With PET-MAD-S 1.6 (machine-learned potential), we obtain for GeSi₅N₈ (I-4) (-3% uniaxial strain along [110]) a V/N of 9.7 A^3/atom.
With GGA-PBE, we obtain for YLuTa₂O₈ (P2) (+3% uniaxial strain along [100]) a V/N of 12.5 A^3/atom.
Calculations on V2RuFe (P4/mmm) (+1.6% biaxial strain in the (100) plane) with RPBE yield a V/N of 13.5 A^3/atom.
With GGA-PBE, we obtain for HgZn₃SeSTe₂ (Cm) a V/N of 27.2 A^3/atom.
With PET-OMat-S (machine-learned potential), we obtain for TlInClBr (P4mm) (+2% uniaxial strain along [001]) a V/N of 32.2 A^3/atom.
With LAK, we obtain for Ga₅PAs₄ (I-4m2) a V/N of 23.3 A^3/atom.
With PBE+D3(BJ), we obtain for BiSbSe₂Te (R3m) (+1.2% biaxial strain in the (0001) plane) a V/N of 29.2 A^3/atom.
With GGA-PBE, we obtain for Hf₃Zr₂N₅ (R-3m) (-1% biaxial strain in the (0001) plane) a V/N of 11.7 A^3/atom.
With PET-OMAD-S (machine-learned potential), we obtain for ZnCuRh₄O₈ (F-43m) (-3.6% biaxial strain in the (111) plane) a V/N of 10.6 A^3/atom.
Calculations on HfNbO₄ (P2₁/c) with r²SCAN yield a V/N of 12.2 A^3/atom.
With rigid-ion Morse (force field), we obtain for SnSiO4 (Pmmm) (at 20 GPa) a V/N of 9.5 A^3/atom.
Calculations on TaNbN₂ (P-6m2) with RPBE yield a V/N of 11.1 A^3/atom.
With PET-MAD-S 1.6 (machine-learned potential), we obtain for BaAg₄La (F-43m) a V/N of 24.2 A^3/atom.
Calculations on TaV₂NbSi₄ (Pmmm) with PET-MAD-S 1.6 (machine-learned potential) yield a V/N of 14.3 A^3/atom.
In experiments on InTe (Fm-3m), the volume is 29.22 Å³/atom (diffraction). Calculations on InTe (Fm-3m) with GGA-PBE yield a V/N of 31.1 A^3/atom.
With LDA, we obtain for 2H-SnS₂ (P-3m1) a V/N of 21.6 A^3/atom.
With PET-OMat-S (machine-learned potential), we obtain for Zr₂InC MAX phase (-1% uniaxial strain along [0001]) a V/N of 18.4 A^3/atom.
Calculations on CsCl-type PdIn (at 6 GPa) with PET-OMAD-S (machine-learned potential) yield a V/N of 16.4 A^3/atom.
When unstrained BaSnP2O8 (C2/m) is measured, the volume is 14.13 Å³/atom (293 K, diffraction). With r2SCAN+D3(BJ)-ATM, we obtain for yavapaiite-type BaSnP₂O₈ (+0.8% uniaxial strain along [001]) a V/N of 14.1 A^3/atom.
Calculations on ZrSn₂N₄ (Pm) with PET-MAD-S 1.6 (machine-learned potential) yield a V/N of 16.5 A^3/atom.
Experiment gives ZrN (Fm-3m) a volume of 11.99 Å³/atom (diffraction). Calculations on cubic ZrN with RPBE yield a V/N of 12.3 A^3/atom.
With LDA, we obtain for RuNiCuAl3 (Cmcm) a V/N of 12.5 A^3/atom.
With MS2, we obtain for Ge₅C (P3m1) a V/N of 19.2 A^3/atom.
When CdSO4 (Pmn21) is measured, the volume is 12.12 Å³/atom (diffraction). Calculations on α-CdSO₄ (Pmn2₁) with GGA-PBEsol yield a V/N of 12.3 A^3/atom.